DFT results

formula & symmetry & case & measured & theory & remark & result \\
\hline
W$_2$VC$_3$ & Cm, monoclinic & - & - & PET-OMat-S (machine-learned potential) & - & K$_0$ 347 GPa \\
CoPdAs & F$\bar{4}$3m, cubic & - & - & HSE06 & doubtful: a missing or small moment may come from starting with too little spin, or none & cell volume per atom 14.5 Å^3/atom \\
Mg$_3$Y$_3$PtSi$_2$ & P$\bar{6}$2m, hexagonal & - & - & PBEsol & - & cell volume per atom 20.8 Å^3/atom \\
Mg$_2$HgZnSe$_4$ & I$\bar{4}$2m, tetragonal & - & - & PBEsol & - & ΔE$_f$ -0.82 eV per atom \\
InGaN$_2$ & Cm, monoclinic & - & - & PBEsol & - & cell volume per atom 13.3 Å^3/atom \\
BeZn2Te3 & Imm2 & - & - & PBEsol & without LO-TO splitting & highest Γ-point phonon frequency 453 cm^-1 \\
Rb$_2$TlInO$_4$ & P2/m, monoclinic & - & - & PBEsol & - & K$_0$ 87 GPa \\
Ga$_3$BN$_2$P$_2$ & P$\bar{4}$m2, tetragonal & - & - & rSCAN & doubtful: it includes the strain energy of another functional's geometry & ΔE$_f$ -0.36 eV per atom \\
NaAgF$_2$ & P6$_3$/mmc, hexagonal & - & - & vdW-DF & - & cell volume per atom 14.9 Å^3/atom \\
NaPd$_2$ & Fd$\bar{3}$m, cubic & - & - & MS-PBEl & - & ΔE$_f$ -0.14 eV per atom \\
GaTaO$_4$ & Cmmm, orthorhombic & - & - & MACE-MPA-0 (machine-learned potential) & - & G$_H$ 90.33 GPa; Hill Young's modulus E$_H$ 230.9 GPa; ν$_{VRH}$ 0.278; polycrystalline P-wave velocity 6.177 km/s; transverse elastic wave velocity in the polycrystal 3.426 km/s; Debye temperature from elastic wave velocities 506.1 K \\
Au$_4$Ge$_4$Bi$_3$Sb & P3m1, trigonal & - & - & rev-vdW-DF2 & doubtful: it includes the strain energy of another functional's geometry & ΔE$_f$ 0.06 eV per atom \\
Nb$_2$InC & R$\bar{3}$m, rhombohedral & - & - & RPA@r2SCAN & - & ΔE$_f$ -0.47 eV per atom \\
B2 FeSi & - & +3% (001) biaxial strain, out-of-plane dimension fixed & unstrained FeSi (cubic B20, P213): highest zone-centre phonon 454 cm⁻¹ (single crystal, 4 K, far-infrared reflectivity) & LDA & without LO-TO splitting & highest Γ-point phonon frequency 282 cm^-1 \\
AsTe$_2$ & C2/m, monoclinic & - & - & mBEEF & - & calculated E$_{gap}$ 0.20 eV \\
HfTaCSb & P6$_3$mc, hexagonal & - & - & LDA & - & cell volume per atom 15.9 Å^3/atom \\
Hf$_2$NbV$_5$S$_{12}$ & P1, triclinic & +3.6% equibiaxial strain in (001) & - & HSE06 & - & lattice parameter a 7.860 angstrom; b-axis lattice constant 7.870 angstrom; c-axis length 7.603 angstrom; mass per unit volume 4.322 g/cm^3; mean nearest-neighbor separation 2.350 angstrom; d$_{min}$(Nb–first shell) 2.379 angstrom \\
Ag$_2$HgGeSe$_2$Te$_2$ & Fmm2, orthorhombic & - & - & HSE06 & doubtful & direction-averaged hole mass m$_h$ (harmonic mean) 0.161 m_e \\
Cu$_4$Ni & C2/m, monoclinic & - & Cu0.8Ni0.2 (alloy, Fm-3m): resistivity 26 μΩ cm (295 K, as received) & PBEsol & doubtful: it relaxed to a cell whose proportions differ from the given one's by over 8% & electron-phonon resistivity at 300 K 2.2 μΩ cm \\
BaSrCu4O6 & C2/m & - & - & HSE06 & - & G$_H$ 45.92 GPa; Hill Young's modulus E$_H$ 119.0 GPa; mixing energy relative to SrCu$_2$O$_3$ and BaCu$_2$O$_3$ in the Cmmm structure 9.405 meV/atom; ν$_{VRH}$ 0.296; polycrystalline P-wave velocity 5.313 km/s; transverse elastic wave velocity in the polycrystal 2.860 km/s \\
PtIrCu$_2$ & Fm$\bar{3}$m, cubic & - & - & r2SCAN & - & calculated E$_{gap}$ 0.00 eV \\
SrScZn$_2$Ga$_2$ & P$\bar{3}$m1, trigonal & - & - & PBEsol & - & K$_0$ 62 GPa \\
Zn$_2$SSe & P$\bar{4}$m2, tetragonal & under 3 GPa & - & PBEsol & without LO-TO splitting & highest Γ-point phonon frequency 330 cm^-1 \\
AgMg$_2$AlO$_4$ & I$\bar{4}$2m, tetragonal & - & - & HISS & - & calculated E$_{gap}$ 3.59 eV \\